DFT results

According to RPBE, cubic ZrB₁₂ (Fm3̄m, No. 225) has an a-axis lattice constant of 7.443 angstrom. Measurements on ZrB12 (Fm-3m) find a = 7.408 Å.

According to r2SCAN-L, FeB-type HfSi has an a-axis lattice constant of 6.882 angstrom, a length of lattice vector b of 3.781 angstrom and a lattice parameter c of 5.225 angstrom. In the lab, HfSi (Pnma) shows a = 6.889, b = 3.772, c = 5.223 Å (diffraction, on the paper's own axes).

At the vdW-DF2 level, hexagonal Pt₂B (P6₃/mmc, No. 194) shows an a-axis lattice constant of 3.056 angstrom and a lattice parameter c of 10.617 angstrom.

According to r2SCAN+D4, Ba2B10O17 (P-1) has an a-axis lattice constant of 6.706 angstrom, a length of lattice vector b of 9.826 angstrom, a lattice parameter c of 9.972 angstrom, an α of 77.04 °, an angle between the a and c axes of 83.38 ° and a unit-cell parameter γ of 73.56 °.

According to HSE06+D3, TiCoSn (F-43m) has an a-axis lattice constant of 5.862 angstrom. Measurements on TiCoSn (F-43m) find a = 5.997 Å (C1_b half-Heusler, 298 K).

According to optB88-vdW, shandite-type Sn₂Co₃S₂ has an a-axis lattice constant of 5.401 angstrom and a lattice parameter c of 13.157 angstrom. Measurements on it find a = 5.367 Å (rhombohedral).

According to MS2, tetragonal Ta₂Mn₃O₈ (I4₁/a, No. 88) has an a-axis lattice constant of 11.220 angstrom and a lattice parameter c of 9.775 angstrom. Measurements on it find a = 11.213, c = 9.772 Å (tetragonal anion-deficient fluorite-related, single crystal, 100 K, single-crystal XRD).

According to PBE+D3, HfRh (Pm-3m) has an a-axis lattice constant of 3.242 angstrom. Experimentally, it has a = 3.227 Å (experimental value quoted from Pearson's Handbook).

According to HSEsol, cubic TiSrO₃ has an a-axis lattice constant of 3.864 angstrom. As measured, it has a = 3.91 Å (single crystal, 298 K, (110)-oriented substrate, X-ray diffraction).

At the PBEsol level, Sm4GaSbS9 (Aea2) shows an a-axis lattice constant of 13.543 angstrom, a length of lattice vector b of 13.826 angstrom and a lattice parameter c of 14.142 angstrom. In experiments on it, a = 13.64, b = 13.983, c = 14.166 Å (293 K, diffraction, on the paper's own axes).

At the vdW-DF2 level, CaMg2Bi2 (P-3m1) shows an a-axis lattice constant of 4.863 angstrom and a lattice parameter c of 7.919 angstrom. In the lab, it shows a = 4.724, c = 7.651 Å (173 K, diffraction).

According to HSE06+D3, stannite Cu2CdSnSe4 (I-42m) has an a-axis lattice constant of 5.790 angstrom and a lattice parameter c of 11.295 angstrom. Experimentally, Cu2CdSnSe4 (I-42m) has a = 5.832 Å (tetragonal).

According to r2SCAN+D3, D022 Al₃Nb (I4/mmm, No. 139) has an a-axis lattice constant of 3.814 angstrom and a lattice parameter c of 8.528 angstrom. Experiment gives it a = 3.845, c = 8.601 Å (diffraction).

According to revPBE+D3, orthorhombic NaAsSe₂ (Pbca, No. 61) (remark: it relaxed far from the starting structure) has an a-axis lattice constant of 5.696 angstrom, a length of lattice vector b of 23.457 angstrom and a lattice parameter c of 11.318 angstrom. Experiment gives it a = 5.83, b = 24.27, c = 11.82 Å (diffraction, on the paper's own axes).

At the RPBE level, orthorhombic ScSI (Pmmn, No. 59) shows an a-axis lattice constant of 3.980 angstrom, a length of lattice vector b of 5.150 angstrom and a lattice parameter c of 11.105 angstrom.

At the RPBE level, orthorhombic GaYBa₂Te₅ (Cmc2₁, No. 36) shows an a-axis lattice constant of 4.549 angstrom, a length of lattice vector b of 21.098 angstrom and a lattice parameter c of 14.466 angstrom. In the lab, GaYBa2Te5 (Cmc21) shows a = 4.441, b = 20.035, c = 14.053 Å (153 K, diffraction, on the paper's own axes).